DFT results

phosphoric acid (space group P2₁/c)
functional: r2SCAN+D4
computed band gap: 6.8 eV

FeSO4 (space group Pnma)
functional: DFT (LDA)
computed band gap: 0.0 eV

gallium(III) arsenide
functional: DFT (LDA)
computed band gap: 0.5 eV
measured: band gap 1.42 eV (298 K, direct)

BaHgSe₂ (space group Pmc2₁), on the r2SCAN+rVV10 structure
functional: r2SCAN+rVV10's gap plus its shift to 300 K, by r2SCAN's harmonic phonons, and in part a learned potential's expansion of a structure that it relaxed and DFT didn't
computed band gap: 0.9 eV
measured: band gap 1.56 eV (optical diffuse reflectance spectroscopy)

La₂ZrS₅ (space group Pnma), on the r2SCAN structure
functional: B3LYP
computed band gap: 2.4 eV

zinc phosphorus trisulfide (space group C2/m)
functional: HSE06+D3
computed band gap: 3.3 eV
measured: band gap 3.5 eV

α-indium(I) chloride (space group P2₁3), on the r2SCAN+rVV10 structure
functional: PBE0
computed band gap: 3.2 eV

CsNO3 (space group P31)
functional: DFT-HSE06
computed band gap: 5.5 eV

orthorhombic GeS (space group Pnma)
functional: r2SCANh
computed band gap: 1.8 eV
measured: band gap 1.65 eV

Fe₄O₅ (space group Cmcm)
functional: HSEsol
computed band gap: 0.0 eV

Cs₂ZnGe₃Te₈ (space group P2₁2₁2₁), on the r2SCAN+rVV10 structure
functional: DFT-HSE06
computed band gap: 1.2 eV
measured: band gap 1.07 eV (orthorhombic)

Cd₄As₂I₃ (space group Pa3̄)
functional: PBE0
computed band gap: 2.7 eV

Ba₂V₄Te₃O₁₈ (space group C2/c), on the r2SCAN structure
functional: r2SCAN0
computed band gap: 5.2 eV

lanthanum dititanate (space group P2₁)
functional: r2SCAN+D4
computed band gap: 3.3 eV
measured: band gap 3.8 eV (monoclinic perovskite)

chernovite-(Y) (yttrium arsenate)
functional: rVV10
computed band gap: 3.5 eV

CsYCdSe3 (space group Cmcm)
functional: DFT-PBEsol
computed band gap: 2.1 eV
measured: optical gap 2.54 eV (for light along the 11.1 Å axis, at an unstated temperature, by optical absorption, on a single crystal)